First-principles data

At the DFT-PBE level, orthorhombic Ni1 Rb3 Sb4 [Cmcm] shows a cell length a of 7.232 angstrom, a b-axis length of 20.73 angstrom and a lattice constant c of 8.703 angstrom.
At the DFT-r2SCAN level, trigonal ordered Mg₀.₅Zn₀.₅O [P-3m1] (uniaxially strained by -1.2% along [11-20]) shows a cell length a of 2.995 angstrom, a lattice constant c of 14.71 angstrom, a density of 5.344 g/cc, a mean NN distance of 2.102 angstrom, a min. Mg–1NN distance of 2.086 angstrom and a longest center-to-vertex distance in the Mg coordination polyhedron of 2.123 angstrom.
At the DFT-PBEsol level, a 2D slab of La1 Nd1 Te6 shows a cell length a of 4.348 angstrom, a mean NN distance of 3.137 angstrom and a vertical height h between the lowest and highest atoms of 9.251 angstrom.
According to DFT-PBEsol, orthorhombic Ge2 Pt1 Zr1 [Pmn2₁] (+3.6% (010) biaxial strain) has a cell length a of 4.220 angstrom, a b-axis length of 5.893 angstrom, a lattice constant c of 5.742 angstrom, a density of 10.04 g/cc, a mean NN distance of 2.625 angstrom and a min. Zr–1NN distance of 2.777 angstrom.
According to DFT-r2SCAN, ZrTiS4 [R-3m] has a cell length a of 4.650 angstrom, a lattice constant c of 17.37 angstrom, a density of 4.095 g/cc and a mean NN distance of 2.497 angstrom.
According to PBE+D3(BJ), MoWS4 [C2/m] (-1% biaxial strain in the (100) plane) has a cell length a of 24.87 angstrom, a b-axis length of 3.120 angstrom, a lattice constant c of 5.405 angstrom, a density of 6.620 g/cc, a mean NN distance of 2.396 angstrom and a min. S–1NN distance of 2.394 angstrom.
According to DFT-r2SCAN, orthorhombic N3 Ta1 V1 W1 [Amm2] (at a pressure of 1.5 GPa) has a cell length a of 2.805 angstrom, a b-axis length of 2.858 angstrom, a lattice constant c of 14.78 angstrom, a density of 12.83 g/cc, a mean NN distance of 2.148 angstrom and a min. Ta–1NN distance of 2.155 angstrom.
According to PBE+D3(BJ), orthorhombic ordered Mo₀.₇₅W₀.₂₅Se₂ [Imm2] has a cell length a of 3.279 angstrom, a b-axis length of 25.48 angstrom, a lattice constant c of 5.680 angstrom, a density of 7.723 g/cc and a mean NN distance of 2.529 angstrom.
According to DFT-PBE, tetragonal Fe2 N1 Ni1 O1 [I4mm] has a cell length a of 2.794 angstrom, a lattice constant c of 13.11 angstrom, a density of 6.505 g/cc, a mean NN distance of 1.939 angstrom, a min. Fe–1NN distance of 1.981 angstrom and a longest center-to-vertex distance in the Fe coordination polyhedron of 2.101 angstrom.
According to DFT-PBE, hexagonal Ru3 Sb4 V2 [P6₃/mmc] has a cell length a of 8.518 angstrom and a lattice constant c of 5.415 angstrom.
According to DFT-PBEsol, In2Al2PBi3 [Pmm2] has a cell length a of 4.468 angstrom, a b-axis length of 8.895 angstrom, a lattice constant c of 6.298 angstrom, a density of 6.247 g/cc and a mean NN distance of 2.619 angstrom.
Experiment gives Ni3 O6 Te1 (R3) a = 5.109, c = 13.767 Å (292 K, diffraction). According to DFT-r2SCAN, rhombohedral Ni3 O6 Te1 [R3] (ferromagnetic order) has a cell length a of 5.105 angstrom, a lattice constant c of 13.75 angstrom, a density of 6.416 g/cc and a mean NN distance of 1.968 angstrom.
At the rev-vdW-DF2 level, tetragonal Co1 O6 Ru1 Sb2 [P4mm] (at a pressure of 2 GPa) shows a cell length a of 3.720 angstrom, a lattice constant c of 8.889 angstrom, a density of 6.744 g/cc, a mean NN distance of 1.989 angstrom, a min. Co–1NN distance of 1.909 angstrom and a longest center-to-vertex distance in the Co coordination polyhedron of 1.962 angstrom.
Experimentally, Ge2Bi2Te5 (trigonal, P-3m1) has a density of 7.17 g/cm³ (293 K, from X-ray cell). According to rev-vdW-DF2, Ge2Bi2Te5 [R3m] has a cell length a of 4.288 angstrom, a lattice constant c of 54.00 angstrom, a density of 6.960 g/cc and a mean NN distance of 2.990 angstrom.
At the DFT-PBE level, monoclinic ordered W₀.₈₇₅Mo₀.₁₂₅ [C2/m] (+0.5% (001) biaxial strain) shows a cell length a of 5.539 angstrom, a b-axis length of 18.11 angstrom, a lattice constant c of 2.747 angstrom, a density of 17.70 g/cc, a mean NN distance of 2.747 angstrom and a min. Mo–1NN distance of 2.747 angstrom.
At the DFT-r2SCAN level, trigonal Cd6 S5 Se1 [P3m1] shows a cell length a of 4.192 angstrom, a lattice constant c of 20.46 angstrom, a density of 4.872 g/cc and a mean NN distance of 2.556 angstrom.
According to PBE+D3(BJ), tetragonal Cd1 Mg1 O3 Sn1 [P4mm] (at a pressure of 4 GPa) has a cell length a of 3.923 angstrom, a lattice constant c of 10.38 angstrom, a density of 6.310 g/cc, a mean NN distance of 2.109 angstrom, a min. O–1NN distance of 1.964 angstrom and a longest center-to-vertex distance in the O coordination polyhedron of 2.289 angstrom.
According to DFT (LDA), monoclinic Ag1 Cu2 Sn1 [Pm] (uniaxially strained by -0.8% along [010]) has a cell length a of 4.803 angstrom, a b-axis length of 4.288 angstrom, a lattice constant c of 5.762 angstrom, a density of 9.901 g/cc, a mean NN distance of 2.626 angstrom and a min. Cu–1NN distance of 2.558 angstrom.
At the DFT-PBE level, monoclinic Pb3 Se2 Te1 [C2/c] (-1.6% (100) biaxial strain) shows a cell length a of 7.856 angstrom, a b-axis length of 13.25 angstrom, a lattice constant c of 7.636 angstrom, a density of 8.012 g/cc, a mean NN distance of 3.104 angstrom and a min. Te–1NN distance of 3.202 angstrom.
According to DFT-PBEsol, tetragonal Ba2 O6 Ti1 Zr1 [P4/mmm] (at a pressure of 8 GPa) has a cell length a of 4.046 angstrom, a lattice constant c of 8.026 angstrom, a density of 6.441 g/cc, a mean NN distance of 2.146 angstrom, a min. Ba–1NN distance of 2.796 angstrom and a longest center-to-vertex distance in the Ba coordination polyhedron of 2.904 angstrom.
According to rev-vdW-DF2, Ni2Cl3Br [C2/m] (+1% biaxial strain in the (001) plane) has a cell length a of 12.22 angstrom, a b-axis length of 7.064 angstrom, a lattice constant c of 6.085 angstrom, a density of 4.038 g/cc, a mean NN distance of 2.418 angstrom and a min. Ni–1NN distance of 2.395 angstrom.
At the DFT-PBEsol level, monoclinic Al2 In4 P3 Sb3 [Cm] (+1.5% (001) biaxial strain) shows a cell length a of 18.93 angstrom, a b-axis length of 4.373 angstrom, a lattice constant c of 8.462 angstrom, a density of 4.736 g/cc, a mean NN distance of 2.577 angstrom and a min. In–1NN distance of 2.561 angstrom.
According to DFT-r2SCAN, monoclinic C1 Hf2 N3 V2 [C2/m] has a cell length a of 10.29 angstrom, a b-axis length of 3.094 angstrom, a lattice constant c of 5.307 angstrom, a density of 10.21 g/cc, a mean NN distance of 2.077 angstrom and a β (conventional cell) of 99.18 °.
According to PBE+U, monoclinic Cd3 Co1 F9 Rb1 [Cc] has a cell length a of 11.80 angstrom, a b-axis length of 6.833 angstrom, a lattice constant c of 13.20 angstrom and a β (conventional cell) of 90.40 °.
At the DFT-PBEsol level, tetragonal Hf1 S6 Sn1 Sr2 [P4/mmm] (at a pressure of 2.5 GPa) shows a cell length a of 6.885 angstrom, a lattice constant c of 4.896 angstrom, a density of 4.756 g/cc, a mean NN distance of 2.637 angstrom and a S-site bond length averaged over the 2 nearest neighbours of 2.439 angstrom.
According to PBE+D3(BJ), In2SeS [P-6m2] has a cell length a of 3.945 angstrom, a lattice constant c of 16.42 angstrom, a density of 5.114 g/cc, a mean NN distance of 2.592 angstrom, a min. In–1NN distance of 2.547 angstrom and a longest center-to-vertex distance in the In coordination polyhedron of 2.791 angstrom.
According to PBE+D3(BJ), rhombohedral ordered In₀.₅Ga₀.₅Se [R3m] (uniaxially strained by +3.6% along [11-20]) has a cell length a of 3.901 angstrom, a lattice constant c of 24.10 angstrom, a density of 5.257 g/cc, a mean NN distance of 2.568 angstrom, a min. Ga–1NN distance of 2.511 angstrom and a longest center-to-vertex distance in the Ga coordination polyhedron of 2.618 angstrom.
At the PBE+D3(BJ) level, hexagonal Al1 B1 N1 P1 [P-6m2] (+0.75% (0001) biaxial strain) shows a cell length a of 3.184 angstrom, a lattice constant c of 6.463 angstrom, a density of 2.422 g/cc, a mean NN distance of 1.839 angstrom, a min. N–1NN distance of 1.839 angstrom and a longest center-to-vertex distance in the N coordination polyhedron of 1.839 angstrom.
At the DFT-PBEsol level, monoclinic Ag1 Au1 Cu2 La4 Se8 [P2] (uniaxially strained by -3% along [010]) shows a cell length a of 7.610 angstrom, a b-axis length of 6.242 angstrom, a lattice constant c of 7.819 angstrom, a density of 7.240 g/cc, a mean NN distance of 2.589 angstrom and a min. Cu–1NN distance of 2.387 angstrom.
According to PBE+U, rhombohedral Ca7 Ir2 Ni1 O12 [R32] has a cell length a of 9.328 angstrom and a lattice constant c of 11.14 angstrom.
At the PBE+U level, Ca2CoAlO5 [Ima2] shows a cell length a of 14.57 angstrom, a b-axis length of 5.649 angstrom and a lattice constant c of 5.279 angstrom.
At the DFT-PBE level, a 2D slab of Bi5 Sb1 Te9 shows a cell length a of 7.643 angstrom, a mean NN distance of 3.092 angstrom and a vertical height h between the lowest and highest atoms of 7.543 angstrom.